Calculated properties

crystal, space group, case, expt., method, calculated bandgap energy [eV]
zirconium titanate, Pmmm, 1:1 superlattice, "ZrTiO4 (alloy, Pbcn): band gap 3.65 eV (diffuse reflectance at room temperature)", HSE06, 3.46
InBi, P4/nmm, -, -, LDA (VWN), 0.00
Ge2HfZrO6, Pm, 1:1 superlattice, -, PBEsol, 3.47
VWB2, Imm2, -, -, PBEsol+DMFT, 0.00
TlKS, Pnma, -, -, PBEsol, 1.19
TiNbW2C3, Cm, 1:1 superlattice, -, OFR2, 0.00
CoAlGe, Pnma, -, -, r2SCAN, 0.00
inverse Heusler Fe2CoGe, -, -, -, PBEsol, 0.00
Rb2Cu2SSe, Amm2, -, -, AK13, 2.43
CaMgGeSiN4, I-4, 1:1 superlattice, -, r2SCAN, 3.52
W6SnPb, Pm-3, 1:1 superlattice, -, SCAN, 0.00
LaCmBr3Cl3, P-6, 1 + 1 superlattice, -, PBEsol+SOC, 2.06